Q: What does PBE give for IrCu5 (R-3m) (at 1.5 GPa)?
A: The average DOS within approximately ±0.2 eV of the Fermi level is 0.579 states/eV per atom.

Task: estimate the r2SCAN result for cobalt nickel silicide (CoNiSi2) (P21, No. 4) (-3.6% uniaxial strain along [100]).
Answer: average DOS within approximately ±0.2 eV of the Fermi level 0.363 states/eV per atom

Q: What does WC give for zirconium tantalum carbide (ZrTaC2) (P4/mmm, No. 123)?
A: The average DOS within approximately ±0.2 eV of the Fermi level is 0.290 states/eV per atom and the average Fermi velocity is 7.335 10⁵ m/s.

Q: What does revTPSS give for manganese bismuth (MnBi) (P63/mmc, No. 194) (-2.25% biaxial strain in the (11-20) plane, other dimensions held)?
A: The average DOS within approximately ±0.2 eV of the Fermi level is 0.519 states/eV per atom, the average Fermi velocity is 5.134 10⁵ m/s, the spin polarization around the Fermi energy is -2.07 % and the largest single-site spin moment (m_max) is 3.287 μB.
When MnBi (P63/mmc) is measured, the ordered moment is 3.9 μB (for Mn, at 5 K, by neutron diffraction, on a single crystal).

Task: estimate the PBEsol result for B1 germanium carbide (-3% biaxial strain in the (001) plane).
Answer: average DOS within approximately ±0.2 eV of the Fermi level 0.385 states/eV per atom, average Fermi velocity 6.825 10⁵ m/s, energy difference ΔE with respect to the unstrained lattice 21.14 meV per atom and average in-plane normal stress (+ tensile, − compressive) -11.25 GPa

Q: What does PBE+D3(BJ) give for MoS2Te2V (P3m1, No. 156)?
A: The average DOS within approximately ±0.2 eV of the Fermi level is 0.291 states/eV per atom, the spin polarization around the Fermi energy is -55.85 % and the largest single-site spin moment (m_max) is 0.593 μB.

Q: What does LDA give for Ta2NbSi6 (C222) (+3% biaxial strain in the (001) plane)?
A: The average DOS within approximately ±0.2 eV of the Fermi level is 0.348 states/eV per atom.

Task: estimate the PBE result for AgAl3 (Cmmm).
Answer: average DOS within approximately ±0.2 eV of the Fermi level 0.358 states/eV per atom

Task: estimate the revPBE result for gold (Au) (Fm-3m, No. 225).
Answer: average DOS within approximately ±0.2 eV of the Fermi level 0.289 states/eV per atom, average Fermi velocity 13.56 10⁵ m/s, G_VRH 22.31 GPa, modulus of elasticity (Hill average) 63.23 GPa, c11 140.8 GPa and c12 119.6 GPa
Experimentally, it has a shear modulus of 27 GPa (fcc), a Young's modulus of 78 GPa (293 K), a C11 of 186 GPa (fcc) and a C12 of 169.7 GPa (single crystal, 0 K).

Task: estimate the rev-vdW-DF2 result for W (Im-3m).
Answer: average DOS within approximately ±0.2 eV of the Fermi level 0.466 states/eV per atom, average Fermi velocity 8.003 10⁵ m/s, G_VRH 153.7 GPa, modulus of elasticity (Hill average) 395.8 GPa, c11 530.6 GPa and c12 201.3 GPa
Experimentally, it has a shear modulus of 150 GPa (approximate), a Young's modulus of 390 GPa, a C11 of 523.3 GPa (single crystal, 300 K, adiabatic) and a C12 of 204.4 GPa (bcc, 298 K).

Task: estimate the PBE result for tantalum niobium nitride (TaNb2N3) (Immm, No. 71) (at 2 GPa).
Answer: average DOS within approximately ±0.2 eV of the Fermi level 0.457 states/eV per atom

Task: estimate the r2SCAN result for rock-salt InSe (Fm-3m).
Answer: average DOS within approximately ±0.2 eV of the Fermi level 0.480 states/eV per atom and average Fermi velocity 8.496 10⁵ m/s